{"formula": "BaSi4", "sg": "I4/mmm", "xc": "RPBE", "calculated band gap [eV]": 0.00}
{"formula": "TiAg", "sg": "P4/nmm", "case": "in the TiCd lattice", "xc": "DFT-PBE", "remark": "doubtful", "mean Fermi velocity [10⁵ m/s]": 2.436}
{"formula": "InAlSb2", "sg": "R3m", "xc": "DFT-PBEsol", "remark": "without LO-TO splitting", "top optical phonon [cm-1]": 307}
{"formula": "fluorite-type niobium dihydride", "xc": "DFT-PBEsol", "lattice constant a [Å]": 4.518, "density [g/cm³]": 6.836, "mean distance to the nearest neighbour [Å]": 1.956, "shortest distance from Nb to its first shell of neighbours [Å]": 1.956, "longest distance from Nb to its first shell of neighbours [Å]": 1.956, "lab value": "a = 4.563 Å (fluorite type)"}
{"formula": "zinc-blende BP", "sg": "F-43m", "case": "+0.8% uniaxial strain along [001]", "xc": "PBE0@PBE", "calculated smallest direct gap [eV]": 4.923, "lab value": "BP (F-43m): smallest direct gap = 4.25 eV (film, photo- and electroreflectance)"}
{"formula": "InAlO3", "sg": "R3m", "case": "(0001) in-plane biaxial strain of -0.5%", "xc": "DFT-PBEsol", "remark": "without LO-TO splitting", "top optical phonon [cm-1]": 648}
{"formula": "CaC2-type barium dioxide", "case": "pressure: 7.5 GPa", "xc": "DFT (LDA)", "calculated band gap [eV]": 1.93}
{"formula": "chalcopyrite silver aluminum disulfide", "xc": "HSE06@PBE", "calculated smallest direct gap [eV]": 3.113, "lab value": "band gap = 3.13 eV (single crystal, room-temperature gap)"}
{"formula": "Re3Os", "sg": "Pm-3n", "xc": "DFT (r2SCAN)", "density of states within about 0.2 eV of the Fermi level [states/eV per atom]": 0.777}
{"formula": "rock-salt titanium(IV) carbide", "xc": "DFT-PBEsol", "density of states within about 0.4 eV of the Fermi level [states/eV per atom]": 0.160, "shear modulus (Hill average) [GPa]": 190.3, "Young's modulus (Hill average) [GPa]": 461.2, "elastic constant C11 [GPa]": 551.7, "elastic constant C12 [GPa]": 124.0, "elastic constant C44 [GPa]": 176.1, "lab value": "shear modulus = 188 GPa (isotropic average), Young's modulus = 451 GPa (fcc), C11 = 500 GPa, C12 = 110 GPa (single crystal), C44 = 175 GPa (NaCl structure)"}
{"formula": "CsInSe2", "sg": "I4/mcm", "xc": "DFT-PBEsol", "density [g/cm³]": 5.200, "mean distance to the nearest neighbour [Å]": 2.857, "lattice constant a [Å]": 8.545, "lattice constant c [Å]": 7.096, "mean distance from the Cs site to its 10 nearest neighbours [Å]": 3.643}
{"formula": "NbRu2Al", "sg": "Fm-3m", "case": "pressure: 3 GPa", "xc": "DFT (LDA)", "density of states within about 0.2 eV of the Fermi level [states/eV per atom]": 0.092}